- intermetallic RuNiAl$_2$ (P4/mmm, no. 123): DFT (PBE) mean density of states in a window of roughly ±0.2 eV centred on E$_F$ 0.351 states/eV per atom, avg. Fermi velocity v$_F$ 5.300 10⁵ m/s, G$_H$ 100.9 GPa, Hill-averaged Young's modulus 254.3 GPa, single-crystal elastic constant C11 283.2 GPa, single-crystal elastic constant C12 128.9 GPa
- intermetallic NbRu (P$\bar{6}$m2, no. 187), same cell size and shape as MoRu: DFT-LDA mean density of states in a window of roughly ±0.2 eV centred on E$_F$ 0.993 states/eV per atom, avg. Fermi velocity v$_F$ 4.794 10⁵ m/s
- lithium niobium bismuth selenide (Li$_2$NbBiSe$_6$) (R$\bar{3}$, no. 148): DFT (PBE) (remark: doubtful: it includes the strain energy of another functional's geometry) E$_f$ -0.49 eV atom⁻¹
- SbAlPAs (Pmm2): PET-OMat-S (machine-learned potential) E$_f$ -0.05 eV atom⁻¹
- SrBi2SnO6 (R32): PW91 calculated VBM–CBM gap 0.67 eV
- ordered Ge$_{1.5}$Si$_{1.5}$N$_4$ (P$\bar{6}$, no. 174), ε$_{biax}$ = -3% in the (0001) plane: DFT (PBE) effective mass of electrons 0.41 m₀
- ordered Mg$_{0.75}$Zn$_{0.25}$O (C2/m, no. 12), (001) biaxial strain, ε$_∥$ = +1.5%, ε$_⊥$ = 0: rigid-ion Morse (force field) E$_{strain}$ 5.166 meV/atom, average in-plane stress (tensile positive) 5.638 GPa
- intermetallic CoPtAgAl (P4mm, no. 99): WC mean density of states in a window of roughly ±0.2 eV centred on E$_F$ 0.922 states/eV per atom, avg. Fermi velocity v$_F$ 2.694 10⁵ m/s, near-E$_F$ spin polarization -55.91 %, maximum site-projected spin moment 1.057 μB
- ordered Hg$_{0.5}$Zn$_{0.5}$S (P6$_3$mc, no. 186): DFT (PBEsol) (remark: without LO-TO splitting) highest optical phonon frequency at Γ 331 cm^-1
- Pb4SSe3 (Pmm2), started as Pm: rev-vdW-DF2 calculated min. direct gap 0.324 eV
- GeSi3O8 (P312): r2SCAN meta-GGA lattice parameter along the a axis 5.053 Å, c lattice constant 17.44 Å, crystallographic density D$_x$ 2.453 g/cm³, mean nearest-neighbor separation 1.618 Å
- CuPt-ordered InGaSb2 (R3m): DFT-LDA energy relative to the ordered P$\bar{4}$m2 structure 6.478 meV/atom
- fluorite-type CrH$_2$, same cell size and shape as VH$_2$: MACE-MPA-0 (machine-learned potential) polycrystalline longitudinal elastic wave velocity v$_l$ 5.389 km s⁻¹, polycrystalline shear wave velocity 3.626 km s⁻¹, Debye temperature from elastic constants 640.6 K
- lanthanum tantalum oxide (LaTaO$_4$) (P$\bar{4}$m2, no. 115): r2SCAN meta-GGA atomic volume 12.5 Å^3/atom; vs measured: LaTaO4 (Cmc21): volume = 13.63 Å³/atom (diffraction)
- La$_2$NP (R$\bar{3}$m, no. 166): DFT (PBE) E$_f$ -1.33 eV atom⁻¹
- potassium zinc telluride (K$_6$ZnTe$_4$) (P6$_3$mc, no. 186), ε$_{biax}$ = +2% in the (0001) plane: PET-MAD-S 1.6 (machine-learned potential) atomic volume 39.3 Å^3/atom
- intermetallic RuCu$_2$Al (F$\bar{4}$3m, no. 216): revPBE mean density of states in a window of roughly ±0.2 eV centred on E$_F$ 0.394 states/eV per atom, avg. Fermi velocity v$_F$ 4.886 10⁵ m/s
- potassium scandium mercury fluoride (KScHg$_2$F$_8$) (Cm, no. 8): PET-MAD-S 1.6 (machine-learned potential) softest optical mode frequency at q = 0 (negative if unstable) 11.59 cm^-1
- CuPtNiGa (F-43m): MACE-MPA-0 (machine-learned potential) E$_f$ -0.36 eV atom⁻¹
- ordered GaP$_{0.5}$As$_{0.5}$ (P3m1, no. 156), shear strain of +3% between the [11$\bar{2}$0] and [1$\bar{1}$00] directions: DFT (PBEsol) (remark: without LO-TO splitting) highest optical phonon frequency at Γ 350 cm^-1
- ordered Cd$_{0.5}$Hg$_{0.5}$Se (R3m, no. 160): DFT (PBEsol) atomic volume 28.5 Å^3/atom
- Sn (P6/mmm, no. 191): DFT (PBEsol) Debye temperature from elastic constants 198.4 K; vs measured: Sn (I41/amd): Debye temperature = 200 K (calorimetric, limit T to 0 K)
- lithium tantalum osmium oxide (Li$_2$TaOsO$_6$) (R3, no. 146), ε$_{biax}$ = +1.2% in the (0001) plane: DFT (PBE) lattice strain Δd/d$_0$ of the (0001) planes -0.981 %
- Sc2F3Br3 (R3): r²SCAN+D3(BJ) (remark: doubtful: it includes the strain energy of another functional's geometry) E$_f$ -3.11 eV atom⁻¹
- In$_3$Ga$_3$P$_5$As (P3m1, no. 156), shear strain of +3% between the [1$\bar{1}$00] and [0001] directions: PET-MAD-S 1.6 (machine-learned potential) E$_{strain}$ 2.052 meV/atom, shear stress 0.927 GPa
- TaNbC2 (P4/mmm), +1.5% biaxial strain in the (110) plane: DFT (PBE) calculated VBM–CBM gap 0.00 eV
- TiSnSi2O8 (Imm2): HSEsol calculated VBM–CBM gap 3.50 eV
- intermetallic Co$_5$AgNi$_4$ (P3m1, no. 156): PET-OMat-S (machine-learned potential) single-crystal elastic constant C44 55.00 GPa, Poisson's ratio (Voigt–Reuss–Hill average) 0.319, polycrystalline longitudinal elastic wave velocity v$_l$ 5.506 km s⁻¹, polycrystalline shear wave velocity 2.842 km s⁻¹, Debye temperature from elastic constants 418.8 K
- SnReS$_2$Se$_2$ (P3m1, no. 156): HSE06 hybrid DFT calculated VBM–CBM gap 0.00 eV
- WSSe (R3m, no. 160): r²SCAN+rVV10 atomic volume 19.3 Å^3/atom
- gallium aluminum oxide (GaAlO$_3$) (R32, no. 155), (10$\bar{1}$0) biaxial strain, ε$_∥$ = -3.6%, ε$_⊥$ = 0: DFT (PBE) E$_{strain}$ 42.69 meV/atom, average in-plane stress (tensile positive) -21.29 GPa
- Sc$_2$SeTe$_2$ (Cm, no. 8): PBE+D3(BJ) E$_f$ -1.23 eV atom⁻¹